First-principles data

DFT (r2SCAN) gives tetragonal Zn<sub>2</sub>CdS<sub>3</sub> in #119 ((001)-plane biaxial strain: +0.75%) a cell length a of 3.931 Å, a c of 16.68 Å, a density of 4.372 g/cc, an average nearest-neighbor distance ⟨d<sub>NN</sub>⟩ of 2.379 Å, a shortest Cd nearest-neighbour distance of 2.527 Å and a longest Cd–neighbour distance in the first coordination sphere of 2.527 Å.
DFT (r2SCAN) gives tetragonal Au<sub>3</sub>AgY<sub>2</sub>Mg<sub>2</sub> in #107 a cell length a of 4.868 Å, a c of 13.87 Å, a density of 9.350 g/cc and an average nearest-neighbor distance ⟨d<sub>NN</sub>⟩ of 2.926 Å.
DFT (r2SCAN) predicts that hexagonal Zn<sub>3</sub>Pt<sub>2</sub>Sc in #191 ((0001)-plane biaxial strain: -0.5%) has a cell length a of 5.077 Å, a c of 4.302 Å, a density of 10.91 g/cc, an average nearest-neighbor distance ⟨d<sub>NN</sub>⟩ of 2.626 Å, a shortest Sc nearest-neighbour distance of 2.931 Å and a longest Sc–neighbour distance in the first coordination sphere of 2.931 Å.
DFT (r2SCAN) predicts that orthorhombic HgCu<sub>2</sub>GeSe<sub>2</sub>Te<sub>2</sub> in #42 ((010)-plane biaxial strain: -0.8%) has a cell length a of 8.410 Å, a b of 8.567 Å, a c of 11.40 Å, a density of 6.579 g/cc, an average nearest-neighbor distance ⟨d<sub>NN</sub>⟩ of 2.496 Å and a shortest Te nearest-neighbour distance of 2.544 Å.
DFT (r2SCAN) predicts that cubic RuV<sub>2</sub>Ti in #216 (at 9 gigapascals) has a cell length a of 5.967 Å, a density of 7.843 g/cc and an average nearest-neighbor distance ⟨d<sub>NN</sub>⟩ of 2.584 Å.
hybrid DFT (HSE06) gives orthorhombic ordered Ba<sub>2</sub>Si<sub>0.5</sub>Ge<sub>0.5</sub>O<sub>4</sub> in #31 (at 4 gigapascals) a cell length a of 5.770 Å, a b of 7.458 Å, a c of 10.21 Å, a density of 5.879 g/cc, an average nearest-neighbor distance ⟨d<sub>NN</sub>⟩ of 1.947 Å and a shortest Ge nearest-neighbour distance of 1.734 Å.
DFT (r2SCAN) gives ilmenite-type SnCaO<sub>3</sub> a cell length a of 5.502 Å, a c of 15.30 Å, a density of 5.136 g/cc and an average nearest-neighbor distance ⟨d<sub>NN</sub>⟩ of 2.102 Å. Measurements on it find a = 5.487, c = 15.287 Å (diffraction). Measurements on SnCaO3 (perovskite type, Pnma) find a density of 5.572 g/cm³ (X-ray cell volume).
DFT (r2SCAN) predicts that trigonal ordered HgSe<sub>0.5</sub>Te<sub>0.5</sub> in #156 (at 0.5 gigapascals) has a cell length a of 4.492 Å, a c of 22.08 Å, a density of 7.846 g/cc, an average nearest-neighbor distance ⟨d<sub>NN</sub>⟩ of 2.733 Å and a ⟨d⟩ from the Hg site to its 4 NNs of 2.756 Å.
DFT (r2SCAN) gives tetragonal HgW<sub>8</sub> in #139 (ε_[001] = +1.2%, uniaxial) a cell length a of 9.591 Å, a c of 3.218 Å, a density of 18.75 g/cc, an average nearest-neighbor distance ⟨d<sub>NN</sub>⟩ of 2.710 Å, a shortest W nearest-neighbour distance of 2.621 Å and a longest W–neighbour distance in the first coordination sphere of 3.332 Å.
DFT (r2SCAN) gives orthorhombic Pb<sub>3</sub>O<sub>4</sub> in #55 ((100)-plane biaxial strain: +1.5%) a cell length a of 6.902 Å, a b of 10.10 Å, a c of 3.501 Å, a density of 9.333 g/cc, an average nearest-neighbor distance ⟨d<sub>NN</sub>⟩ of 2.237 Å and a shortest O nearest-neighbour distance of 2.166 Å. In experiments on unstrained Pb3O4 (minium, P42/mbc), the density is 9100 kg/m³.
DFT (PBEsol) predicts that cubic TiSr<sub>2</sub>GeO<sub>6</sub> in #225 has a cell length a of 7.688 Å, a density of 5.726 g/cc and an average nearest-neighbor distance ⟨d<sub>NN</sub>⟩ of 2.066 Å.
hybrid DFT (HSE06) gives SnS2 in Fd-3m a cell length a of 10.42 Å, a density of 4.288 g/cc, an average nearest-neighbor distance ⟨d<sub>NN</sub>⟩ of 2.567 Å, a shortest Sn nearest-neighbour distance of 2.567 Å and a longest Sn–neighbour distance in the first coordination sphere of 2.567 Å. In experiments on SnS2 (α), the density is 4.5 g/cm³.
DFT (r2SCAN) predicts that wurtzite InN in P63mc (-1.6% uniaxial strain along [11-20]) has a cell length a of 3.550 Å, a c of 5.744 Å, a density of 6.902 g/cc, an average nearest-neighbor distance ⟨d<sub>NN</sub>⟩ of 2.156 Å, a shortest N nearest-neighbour distance of 2.156 Å and a longest N–neighbour distance in the first coordination sphere of 2.168 Å. As measured, InN (hexagonal, P63mc) has a = 3.548 Å (unstrained). As measured, unstrained InN (wurtzite, P63mc) has a density of 6.88 g/cm³ (300 K).
DFT (r2SCAN) predicts that InGaB2N4 in Amm2 (+1.2% uniaxial strain along [010]) has a cell length a of 2.872 Å, a b of 5.880 Å, a c of 8.844 Å, a density of 5.830 g/cc, an average nearest-neighbor distance ⟨d<sub>NN</sub>⟩ of 1.731 Å and a shortest B nearest-neighbour distance of 1.580 Å.
hybrid DFT (HSE06) predicts that trigonal ordered Cd<sub>0.375</sub>Hg<sub>0.25</sub>Zn<sub>0.375</sub>S in #156 (at 1.5 gigapascals) has a cell length a of 4.003 Å, a c of 26.47 Å, a density of 5.385 g/cc, an average nearest-neighbor distance ⟨d<sub>NN</sub>⟩ of 2.428 Å, a shortest Zn nearest-neighbour distance of 2.326 Å and a longest Zn–neighbour distance in the first coordination sphere of 2.414 Å.
DFT (r2SCAN) predicts that tetragonal B<sub>3</sub>As<sub>2</sub>Sb in #119 (at 5 gigapascals) has a cell length a of 3.452 Å, a c of 14.70 Å, a density of 5.765 g/cc, an average nearest-neighbor distance ⟨d<sub>NN</sub>⟩ of 2.094 Å, a shortest B nearest-neighbour distance of 2.071 Å and a longest B–neighbour distance in the first coordination sphere of 2.201 Å.